DFT results

Formula, Space group, Case, Functional, Volume [Å3/atom], experimental value
C10H10Cl2HgN6O2, "P-1, No. 2", -, r2SCAN+rVV10, 10.7, "volume 11.54 Å³/atom (298 K, diffraction)"
Pb2CaTe3, "Immm, No. 71", -, LDA, 32.3, -
AlIn3As3P, "P3m1, No. 156", -, r²SCAN, 26.3, -
sodium aluminum fluoride, "I4/mmm, No. 139", -, vdW-DF-cx, 14.6, Na3AlF6 (P21/c): volume 11.75 Å³/atom (diffraction)
Pd4Ti3Si4, "Immm, No. 71", -, HSE12, 14.8, -
VLiSe2, "R3m, No. 160", -0.75% biaxial strain in the (0001) plane, LDA, 15.7, -
ReVSe3Te, "Pm, No. 6", -, r2SCAN+D3(BJ), 21.4, -
Sc4As2Se3, "C2/m, No. 12", -, PBEsol, 22.1, -
Ag4Au2PtNi, "Pm, No. 6", -1.5% biaxial strain in the (001) plane, EAM (force field), 15.7, -
TiAu4, I4/m, -1.5% uniaxial strain along [110], EAM (force field), 17.4, -
SrNiO3, Pm-3m, -, PBEsol, 10.8, -
chalcopyrite copper aluminium diselenide, -, +1% uniaxial strain along [001], HSE06, 21.9, unstrained CuAlSe2 (I-42d): volume 21.54 Å³/atom (diffraction)